Calculated properties

Task: estimate the AM05 result for 2H delafossite CuGaO₂ (+1.6% biaxial strain in the (0001) plane) (remark: without LO-TO splitting).
Answer: highest optical phonon frequency at Γ 734 cm-1
Experiment gives unstrained CuGaO2 (rhombohedral delafossite, R-3m) a highest zone-centre phonon of 729 cm⁻¹ (Raman spectroscopy).

Task: estimate the PET-OMat-S (machine-learned potential) result for tetragonal TaSbS₈ (P422) (remark: without LO-TO splitting).
Answer: highest optical phonon frequency at Γ 410 cm-1

Q: What does PET-OMat-S (machine-learned potential) give for monoclinic SiGe₅P₈ (Pm) (remark: without LO-TO splitting)?
A: The highest optical phonon frequency at Γ is 484 cm-1.

Q: What does PET-OMat-S (machine-learned potential) give for BaAg3Ga4 (P4/mmm) (remark: without LO-TO splitting)?
A: The highest optical phonon frequency at Γ is 163 cm-1.

Task: estimate the MACE-MPA-0 (machine-learned potential) result for TaNb3AsP3 (Pmm2) (remark: without LO-TO splitting).
Answer: highest optical phonon frequency at Γ 301 cm-1

Q: What does r2SCAN give for trigonal Pb₃S₂Se (P-3m1) (+1.5% uniaxial strain along [0001]) (remark: without LO-TO splitting)?
A: The highest optical phonon frequency at Γ is 231 cm-1.

Task: estimate the PET-OMat-S (machine-learned potential) result for rhombohedral Rb₂Cs₂PCl (R-3m) (remark: without LO-TO splitting).
Answer: highest optical phonon frequency at Γ 176 cm-1

Q: What does LDA give for CsCl-type CsBr (Pm-3m) (at 6 GPa) (remark: without LO-TO splitting)?
A: The highest optical phonon frequency at Γ is 125 cm-1.
Experimentally, CsBr (Pm-3m) at ambient pressure has a highest zone-centre phonon of 76.39 cm⁻¹ (measured phonon dispersion).

Q: What does PBE give for VFe2Al (Fm-3m) (remark: without LO-TO splitting)?
A: The highest optical phonon frequency at Γ is 375 cm-1.

Task: estimate the SevenNet-l3i5 (machine-learned potential) result for trigonal scandium indium nitride Sc₂InN₃ (P-3m1) (remark: without LO-TO splitting).
Answer: highest optical phonon frequency at Γ 619 cm-1

Q: What does SevenNet-0 (machine-learned potential) give for tetragonal neodymium manganese oxide Nd₂MnO₄ (I4/mmm) (remark: doubtful: it relaxed to a cell whose proportions differ from the given one's by over 8%; without LO-TO splitting)?
A: The highest optical phonon frequency at Γ is 459 cm-1.

Task: estimate the MACE-MPA-0 (machine-learned potential) result for cubic tin silicide Sn₃Si₅ (P-43m) (remark: without LO-TO splitting).
Answer: highest optical phonon frequency at Γ 365 cm-1